According to DFT-PBE, ZnSiCl6 (R-3) has an energy of formation of -0.91 eV per atom.
According to MACE-MPA-0+D3(BJ) (machine-learned potential), In2O3 (Pbcn) has an energy of formation of -1.79 eV per atom. When In2O3 (cubic, Ia-3) is measured, the formation enthalpy is -925.79 kJ/mol, or -1.919 eV/atom (298.15 K).
According to DFT-r2SCAN, CdLi2S4Sn (Pmn2_1) (remark: doubtful: it includes the strain energy of another functional's geometry) has an energy of formation of -1.03 eV per atom.
At the RPBE level, Y3AlO6 (Cmc21) (remark: doubtful: it includes the strain energy of another functional's geometry) shows an energy of formation of -3.33 eV per atom.
At the PET-MAD-S 1.6 (machine-learned potential) level, Se3Te2Zn5 (Imm2) shows an energy of formation of -0.75 eV per atom.
According to PET-OMat-S (machine-learned potential), AsBiGaIn (R3m) has an energy of formation of -0.11 eV per atom.
According to r²SCAN+rVV10, As2Se3 (C2/m) (remark: doubtful: it includes the strain energy of another functional's geometry) has an energy of formation of -0.11 eV per atom. As measured, As2Se3 (P21/c) has a formation enthalpy of -86.11 kJ/mol (powder, 298.15 K, fluorine combustion calorimetry).
According to DFT-PBEsol, a two-dimensional crystal of O5TaV (P2_1/m) (1 layer) (remark: doubtful: it includes the strain energy of another functional's geometry) has an energy of formation of -2.55 eV per atom.
At the DFT-PBE level, pilsenite (Bi4Te3) shows an energy of formation of -0.17 eV per atom.
At the DFT-r2SCAN level, AlAs3Ga2InSb (Cm) shows an energy of formation of -0.40 eV per atom.
According to PET-OMat-S (machine-learned potential), Bi3S2SbTe4 (Cm) (remark: doubtful: it relaxed to a cell whose proportions differ from the given one's by over 8%) has an energy of formation of -0.23 eV per atom.
At the DFT-PBEsol level, GeMn2Si (P2_1) shows an energy of formation of -0.35 eV per atom.
At the PBE+D3(BJ) level, a two-dimensional crystal of In2SSe (R3m) (1 layer) shows an energy of formation of -0.46 eV per atom.
At the DFT-PBE level, Si2TiZr (Pmn2_1) (remark: doubtful: it includes the strain energy of another functional's geometry) shows an energy of formation of -0.83 eV per atom.
According to DFT-r2SCAN, AlCNbTi (P6_3mc) (remark: doubtful: it includes the strain energy of another functional's geometry) has an energy of formation of -0.75 eV per atom.
According to MACE-MPA-0 (machine-learned potential), MgSnO3 (Cm) has an energy of formation of -2.12 eV per atom.